Calculations on copper zinc iron oxide (Cu3ZnFe8O16) [No. 1] with r2SCAN+U yield a maximum on-site magnetic moment of 3.96 μ_B, a μ_0M of 0.51 T and an energy gain of the FM state over the most stable alternative spin configuration of -158 meV per magnetic atom.
With DFT-r2SCAN, we obtain for iron aluminum germanide (FeAl2Ge) [No. 63] a net spin moment of 0.00 μB/atom.
Calculations on cobalt niobium molybdenum sulfide (Co2NbMoS6) [No. 194] with r2SCAN+rVV10 yield a theoretical density of 4.75 g/cm3, a ΔE vs. competing phases of 145 meV atom⁻¹, a cohesive energy (E_coh) of 4.88 eV per atom and a total density of states (TDOS) at E_F of 0.14 per eV per atom.
With DFT-r2SCAN, we obtain for vanadium cobalt ruthenium arsenide (V2CoRuAs2) [No. 11] a calculated direct gap E_g^dir of 0.19 eV and a calculated band gap including spin-orbit coupling of 0.10 eV.
Calculations on NaCdAs [Pnma] with r2SCAN+rVV10 yield a theoretical density of 5.23 g/cm3 and a cohesive energy (E_coh) of 2.34 eV per atom.
With DFT-r2SCAN, we obtain for CdCr2SeS3 [No. 44] a cell volume per atom of 20.2 Å^3/atom.
Calculations on manganese iron germanide (Mn5FeGe2) [No. 115] with DFT-r2SCAN yield a theoretical density of 7.56 g/cm3, a ΔE vs. competing phases of 24 meV atom⁻¹, a cohesive energy (E_coh) of 3.70 eV per atom and a total density of states (TDOS) at E_F of 0.56 per eV per atom.
With r2SCAN+U, we obtain for indium zirconium ruthenium oxide (InZrRuO6) [No. 149] a theoretical density of 6.21 g/cm3 and a ΔE vs. competing phases of 99 meV atom⁻¹.
With DFT-r2SCAN, we obtain for Cr2SiO4 [No. 70] a cell volume per atom of 10.9 Å^3/atom. Measurements on Cr2SiO4 (Fddd) find a volume of 10.89 Å³/atom (diffraction).
Calculations on hafnium manganese boride (HfMnB4) [No. 55] with DFT-r2SCAN yield a maximum on-site magnetic moment of 1.65 μ_B, a μ_0M of 0.00 T, an abs((N_↑ − N_↓)/(N_↑ + N_↓)) at E_F of 0.00 % and an energy gain of the FM state over the most stable alternative spin configuration of -11 meV per magnetic atom.
With DFT-r2SCAN, we obtain for TaPdGa [F-43m] a theoretical density of 11.09 g/cm3 and a cohesive energy (E_coh) of 5.22 eV per atom.
Calculations on Mg2TcO4 [Imm2] with DFT-r2SCAN yield an E_form of -2.42 eV per atom.
With DFT-r2SCAN, we obtain for zirconium palladium boride (Zr3Pd4B3) [No. 150] an E_form of -0.71 eV per atom.
With r2SCAN+U, we obtain for copper nickel chloride (Cu2NiCl6) [No. 12] a cell volume per atom of 22.1 Å^3/atom.
With an optimally tuned hybrid (PBE-based, with a spin-orbit correction), we obtain for WTeO6 [Imma] a min. direct gap minus E_g (optimally tuned hybrid DFT) of 0.29 eV.
Calculations on BaGe2NbN5 [No. 14] with DFT-r2SCAN yield an E_form of -0.70 eV per atom.